Computed values

delafossite LaCuO2 (space group R-3m) (-1.5% biaxial strain in the (11-20) plane) was studied in vdW-DF (remark: doubtful), where its hole effective mass (harmonic mean over directions) equals 2.117 m0.
Within GLLB-SC, wurtzite ZnTe (space group P63mc) is found to have a hole effective mass (harmonic mean over directions) of 0.263 m0. When ZnTe (zinc blende, F-43m) is measured, the hole mass is 0.6 m_e (single value).
monoclinic C6H14N2 (space group P2_1/c, no. 14) (+2.25% biaxial strain in the (001) plane, other dimensions held) was studied in r2SCAN+D3(BJ)-ATM, where its hole effective mass (harmonic mean over directions) equals 2.455 m0.
Within rev-vdW-DF2, Ga7PAs6 (space group R3m) (on the lattice of Al7PAs6) is found to have a hole effective mass (harmonic mean over directions) of 0.069 m0.
Within r²SCAN, orthorhombic iron disilicide (+1.5% biaxial strain in the (100) plane) is found to have a hole effective mass (harmonic mean over directions) of 0.263 m0, an energy difference ΔE with respect to the unstrained lattice of 8.075 meV atom⁻¹ and a mean in-plane stress (negative in compression) of 6.863 GPa. Measurements on unstrained FeSi2 (Cmce) find a hole mass of 0.9 m_e (multi-band fit to Udono's measured conductivity).
tetragonal calcium indate (space group I4/mmm, no. 139) was studied in LDA, where its hole effective mass (harmonic mean over directions) equals 1.560 m0.
Within r²SCAN, cubic beryllium peroxide (space group Pa-3, no. 205) (remark: doubtful) is found to have a hole effective mass (harmonic mean over directions) of 1.089 m0.
triclinic C3H6N8 (space group P-1, no. 2) (at 4 GPa) was studied in r2SCAN+D3(BJ), where its hole effective mass (harmonic mean over directions) equals 2.869 m0.
Within optB88-vdW, monoclinic C6H8N2O2 (space group P2_1/c, no. 14) (+1.2% biaxial strain in the (001) plane) is found to have a hole effective mass (harmonic mean over directions) of 3.101 m0.
SnO2 (space group Ama2) was studied in optB88-vdW (remark: doubtful), where its hole effective mass (harmonic mean over directions) equals 6.512 m0.
Ga5NP4 (space group Imm2) was studied in r²SCAN, where its hole effective mass (harmonic mean over directions) equals 0.340 m0.
monoclinic C7H7NO2S4 (space group P2_1/c, no. 14) was studied in r2SCAN+D3(BJ) (remark: doubtful), where its hole effective mass (harmonic mean over directions) equals 4.582 m0.
Within LDA, C6H3I2NO3 (space group P-1) is found to have a hole effective mass (harmonic mean over directions) of 1.404 m0.
triclinic Li2HAsS4 (space group P1, no. 1) was studied in LDA, where its hole effective mass (harmonic mean over directions) equals 1.468 m0.
monoclinic bismuth disulfide (space group C2/m, no. 12) (at 4 GPa) was studied in r²SCAN (remark: doubtful), where its hole effective mass (harmonic mean over directions) equals 0.319 m0.
tetragonal Sr2TiO3F2 (space group P4/nmm, no. 129) was studied in PBEsol, where its hole effective mass (harmonic mean over directions) equals 1.453 m0.
NaLi2Rh3S6 (space group R-3) (-0.8% uniaxial strain along [0001]) was studied in mTASK, where its hole effective mass (harmonic mean over directions) equals 1.195 m0.
Within LDA, C9H3Cl2NO2S (space group C2/c) (remark: doubtful) is found to have a hole effective mass (harmonic mean over directions) of 5.183 m0.
Within r²SCAN, orthorhombic MgCdS2 (space group Amm2, no. 38) (remark: doubtful) is found to have a hole effective mass (harmonic mean over directions) of 1.089 m0.
anti-Ruddlesden–Popper Ca4As2O (space group I4/mmm, no. 139) was studied in r²SCAN, where its hole effective mass (harmonic mean over directions) equals 0.503 m0.
Within LAK, orthorhombic YScGaN3 (space group Imm2, no. 44) (at 2.5 GPa) is found to have a hole effective mass (harmonic mean over directions) of 0.519 m0.
tetragonal BaMgBiF (space group P4/nmm, no. 129) was studied in r²SCAN (remark: doubtful), where its hole effective mass (harmonic mean over directions) equals 0.393 m0.
Within r²SCAN, triclinic ZnIn2S2TeSe (space group P1, no. 1) is found to have a hole effective mass (harmonic mean over directions) of 0.337 m0 and a median photon energy hν for optical transitions of 5.227 eV.
Within GLLB-SC, trigonal Ca2Zn2S3Se (space group P3m1, no. 156) is found to have a hole effective mass (harmonic mean over directions) of 0.477 m0.